Calculated properties

| compound | space group | case | expt. | functional | result |
|---|---|---|---|---|---|
| Ga₃InO₆ | R3, #146 | (0001) biaxial strain, ε = +2% | In0.5Ga1.5O3 (alloy, monoclinic beta-Ga2O3 type (dominant), C2/m): band gap = 4.55 eV (film) | GW (G0W0 from PBE) | theoretical VBM–CBM gap 3.28 eV |
| CaGa₂Zn₂ | P4/nmm, #129 | - | - | PBE | V/N 19.5 Å^3/atom |
| S₂TaTe₂W | - | nanosheet | - | vdW-DF-cx | DOS near EF (about ±0.2 eV) 0.599 states/eV per atom |
| Al₂BiO₆Sc | P3̄m1, #164 | - | - | rSCAN | theoretical VBM–CBM gap 2.37 eV |
| Co₃Fe₄Pt | P4/mmm, #123 | (100) biaxial strain, ε = +2% | - | PBEsol | V/N 11.8 Å^3/atom |
| Cu₅In₃O₄ | Pm, #6 | - | - | SCAN | DOS near EF (about ±0.4 eV) 0.088 states/eV per atom |
| alpha-cristobalite silica | - | - | SiO2 (amorphous, fused silica): band gap = 9.0 eV (298 K) | TPSS | theoretical VBM–CBM gap 5.89 eV |
| GaSe | - | sheet | - | LDA | E_vac − E_CBM 3.77 eV |